Experimentally, SbI3 (R-3) has a formation enthalpy of -100.4 kJ/mol (298 K).
Task: estimate the r²SCAN+rVV10 result for rhombohedral SbI3 (R-3).
Answer: E_form -0.37 eV/atom

Task: estimate the PBE result for OsAl2 (P6222) (no spin).
Answer: density 9.56 g/cm^3 and cohesive energy of the solid 5.62 eV/atom